compound; space group; expt.; theory; volume [A^3/atom]
ZrTiSi4; Pm; -; MACE-MPA-0 (machine-learned potential); 15.5
YScO3; Pnma; -; PET-OMat-S (machine-learned potential); 12.5
GePbPd2; Pmn21; -; PBE; 19.6
CdPbTe2; R-3m; -; PET-OMat-S (machine-learned potential); 32.0
GaIn3P4; P-43m; -; LDA; 23.4
cubic BaCl2; -; volume 32.95 Å³/atom (diffraction); LDA; 30.3
AlGa2InSb4; Pm; -; PET-MAD-S 1.6 (machine-learned potential); 30.6
AgFO3S; C2/m; -; SevenNet-l3i5+D3(BJ) (machine-learned potential); 14.6
VSnS4; P2/m; -; vdW-DF-cx; 19.9
Pb2Se3Sn; P-3m1; -; PBEsol; 27.6
S3Se3Sn2Ta; Cm; -; PBE+D3(BJ); 23.3
NbO8Sc2Ta; P2; -; r2SCAN; 11.6
Rb2KAsF6; Fm-3m; -; SevenNet-l3i5+D3(BJ) (machine-learned potential); 19.2
gamma-CuI; -; volume 27.74 Å³/atom (diffraction); PBEsol; 26.2
CdHgSeTe; R3m; -; MACE-MPA-0+D3(BJ) (machine-learned potential); 32.1
BiBr4O4Sb3; I4mm; -; SevenNet-l3i5+D3(BJ) (machine-learned potential); 20.2
ScGaAl2N4; Pm; -; PET-OMat-S (machine-learned potential); 11.9
S3Sb2; Pnma; volume 24.25 Å³/atom (173 K, diffraction); PBE+D3(BJ); 23.4
Cu2MoTi; Pmn21; -; PBE; 14.0
WMoTe4; Pmn21; -; r²SCAN+D3(BJ); 26.0
zinc-blende CdTe; F-43m; volume 34.01 Å³/atom (diffraction); PBE; 36.3
P2W; P-6m2; P2W (Cmc21): volume 14.64 Å³/atom (diffraction); PET-OMat-S (machine-learned potential); 16.8
Ta6Zr; R-3; -; vdW-DF-cx; 18.3
GaIn3P2Sb2; Fmm2; -; SevenNet-l3i5 (machine-learned potential); 29.6